First-principles data

## In7GaAsSb7 in Cm
PBEsol results
cell length a: 29.70 Å
lattice parameter b: 4.538 Å
c-axis length: 7.857 Å
mass density: 5.671 g cm⁻³
average nearest-neighbor distance: 2.733 Å
interaxial angle β in the conventional cell: 95.07 °

## zirconium tin telluride ZrSnTe4 in P3m1, -0.8% (0001) biaxial strain
PBE+D3(BJ) results
cell length a: 3.971 Å
c-axis length: 13.17 Å
mass density: 6.647 g cm⁻³
average nearest-neighbor distance: 2.916 Å
smallest first-neighbour distance of tellurium: 2.901 Å
maximum distance from Te to its first-shell neighbors: 2.937 Å

## Fe4Co3Ni in Cmmm
PBE results
cell length a: 5.665 Å
lattice parameter b: 11.27 Å
c-axis length: 2.880 Å
mass density: 8.290 g cm⁻³
average nearest-neighbor distance: 2.457 Å

## copper zinc tin oxide Cu2ZnSnO4 in P4mm, under an applied pressure of 1.5 GPa
r²SCAN+D3(BJ) results
cell length a: 3.814 Å
c-axis length: 7.363 Å
mass density: 5.817 g cm⁻³
average nearest-neighbor distance: 1.971 Å
smallest first-neighbour distance of copper: 1.928 Å
maximum distance from Cu to its first-shell neighbors: 1.939 Å

## Ga in I-43d, -1.6% uniaxial strain parallel to [111]
r2SCAN results
cell length a: 5.975 Å
mass density: 6.516 g cm⁻³
average nearest-neighbor distance: 2.772 Å
smallest first-neighbour distance of gallium: 2.772 Å
maximum distance from Ga to its first-shell neighbors: 2.826 Å
mean ε_trans: 0.684 %
experiment: unstrained Ga (complex, Cmce): density = 5.91 g/cm³ (298 K)

## HfZrSi2O8 in I-4m2
PBEsol results
cell length a: 6.584 Å
c-axis length: 5.962 Å
mass density: 5.832 g cm⁻³
average nearest-neighbor distance: 1.709 Å

## YPbPS in P4/mmm, -3% (001) biaxial strain
PBE results
cell length a: 3.984 Å
c-axis length: 5.887 Å
mass density: 6.381 g cm⁻³
average nearest-neighbor distance: 2.817 Å
smallest first-neighbour distance of yttrium: 2.817 Å
maximum distance from Y to its first-shell neighbors: 2.943 Å

## intermetallic TaMo5 in Cmmm
PBE results
cell length a: 4.509 Å
lattice parameter b: 13.50 Å
c-axis length: 3.186 Å
mass density: 11.32 g cm⁻³
average nearest-neighbor distance: 2.735 Å
smallest first-neighbour distance of molybdenum: 2.723 Å

## MgMn6Ge6 in P6/mmm
PBE results
cell length a: 5.161 Å
c-axis length: 8.063 Å
experiment: a = 5.203, c = 8.091 Å (X-ray powder diffraction)

## Hg6S2SeTe3 in Cm, -2% biaxial strain in the (001) plane
LDA results
cell length a: 15.85 Å
lattice parameter b: 4.287 Å
c-axis length: 10.64 Å
mass density: 8.237 g cm⁻³
average nearest-neighbor distance: 2.600 Å
smallest first-neighbour distance of selenium: 2.617 Å

## tin tungsten oxide SnWO5 in Pmn21
r2SCAN results
cell length a: 3.802 Å
lattice parameter b: 3.870 Å
c-axis length: 13.38 Å
mass density: 6.455 g cm⁻³
average nearest-neighbor distance: 1.883 Å
smallest first-neighbour distance of tin: 1.934 Å

## cubic perovskite YAlO3 in Pm-3m, at 15 GPa
PBEsol results
cell length a: 3.597 Å
mass density: 5.846 g cm⁻³
average nearest-neighbor distance: 1.948 Å
smallest first-neighbour distance of oxygen: 1.799 Å
maximum distance from O to its first-shell neighbors: 1.799 Å
dilatation ΔV/V: -5.941 %
experiment: YAlO3 (orthorhombic, Pnma): density = 5.35 g/cm³ (single crystal, undoped)